Computed values

Task: estimate the DFT-r2SCAN result for LiMgRhH₆ (F4̄3m).
Answer: H₂ removal energy averaged over the entire H₂ content 0.89 eV per molecule and total mass fraction releasable as H₂ 4.31 %

Q: What does DFT-r2SCAN give for Fe2Pd3Si (P4/mmm)?
A: The B0 is 170 GPa.

Measurements on CaCl2 (Pnnm) find a formation enthalpy of -795.1 kJ/mol (298 K, Kubaschewski thermochemical tables).
Q: What does DFT-r2SCAN give for α-PbO2-type calcium chloride?
A: The E_form is -2.74 eV atom⁻¹.

Q: What does DFT-r2SCAN give for GeBO3 (Cm)?
A: The E_form is -2.00 eV atom⁻¹.

Task: estimate the r2SCAN+rVV10 result for CuMgCrTe₃ (Pmmm).
Answer: ρ 5.60 g cm⁻³, E_hull (compound itself excluded from the hull) 237 meV atom⁻¹, cohesive energy 3.20 eV atom⁻¹ and density of states at the Fermi energy 0.35 per eV per atom

Task: estimate the DFT-r2SCAN result for AlSiO₂N (Cc).
Answer: calculated band gap 4.66 eV

Q: What does DFT-HSE06 give for Nb₂V₄O₉ (Cc)?
A: The calculated lowest direct bandgap is 1.03 eV.

Q: What does DFT-r2SCAN give for SiNF (Pca2₁)?
A: The B0 is 51 GPa.

Q: What does DFT-HSE06 give for LaO(OH) (P21/m)?
A: The calculated band gap is 5.43 eV.

Q: What does DFT-r2SCAN give for L12 Mg₃Sn?
A: The ρ is 3.60 g cm⁻³, the E_hull (compound itself excluded from the hull) is 51 meV atom⁻¹, the cohesive energy is 2.24 eV atom⁻¹ and the density of states at the Fermi energy is 0.34 per eV per atom.

Q: What does DFT-r2SCAN give for Ta₂OsSi (I4̄) (spin-unpolarized)?
A: The ρ is 15.37 g cm⁻³, the cohesive energy is 7.68 eV atom⁻¹ and the density of states at the Fermi energy is 0.407 per eV per atom.

Task: estimate the r2SCAN+U result for Ni₃ZrO₅ (P3).
Answer: E_form -2.02 eV atom⁻¹